First-principles data

r2SCAN+D3(BJ) gives the (111) face of vacancy-ordered double perovskite Cs₂SnBr₆ (space group Fm3̄m, no. 225) (film 18.7 angstroms in thickness) a valence band maximum below the vacuum level of 6.55 eV.
hybrid DFT (HSE06) predicts that Re_Ti in α-Ti₂O₃ (site fraction 1/16) (remark: doubtful: it includes the strain energy of another functional's geometry) has a substitutional energy of 5.78 eV.
AM05 gives Va_V⁰ (next to 1 Ti and 13 V) in TiV₇ (space group R3̄m, no. 166) (32-atom host supercell, Ti-rich regime) (remark: doubtful: it includes the strain energy of another functional's geometry) a formation enthalpy of 2.52 eV.
SevenNet-0 (machine-learned potential) predicts that the (010) face of Sc₂Zr₂O₇ (space group C2/m, no. 12) (film 13.3 angstroms in thickness) has a surface energy γ of 0.95 J m-2.
DFT (r2SCAN) predicts that InGa₃S₆ (space group P1, no. 1) has a volume per atom of 22.9 Å^3/atom.
DFT (r2SCAN) gives RuIrCo (space group I4mm, no. 107) a unit cell dimension a of 2.674 angstrom and a cell parameter along the c axis of 10.84 angstrom.
SCAN gives the (0001) face of BeO (space group P6₃/m, no. 176) (film 8.3 angstroms in thickness) a CBM depth below vacuum of 1.23 eV. Measurements on BeO (P63mc) find an electron affinity of 1.5 eV.
DFT (PBEsol) gives the (100) face of β-ZrSi (space group Cmcm, no. 63) (film 9.3 angstroms in thickness) a calculated electronic band gap of 0.00 eV. Experimentally, bulk ZrSi (phase not stated) has a band gap of 0 eV (metallic, no gap).
DFT (PBEsol) gives Ta₂P (space group I4/mcm, no. 140) a volume per atom of 15.3 Å^3/atom.
DFT (PBEsol) gives MgTa₂O₆ (space group C2/m, no. 12) an average ε∞ of 4.185 and a zero-frequency electronic refractive index (directional average) of 2.046. Experiment gives MgTa2O6 (P42/mnm) a refractive index of 2.07 (in the basal plane, direct focusing in a polarizing microscope).
PBEsol+D3 predicts that RbKZn₂P₂ (space group P3̄m1, no. 164) (remark: doubtful: it includes the strain energy of another functional's geometry) has an enthalpy of formation of -0.44 eV per atom.
PET-OMAD-S (machine-learned potential) predicts that In₂B₂PAs₃ (space group P4̄m2, no. 115) has a volume per atom of 19.5 Å^3/atom.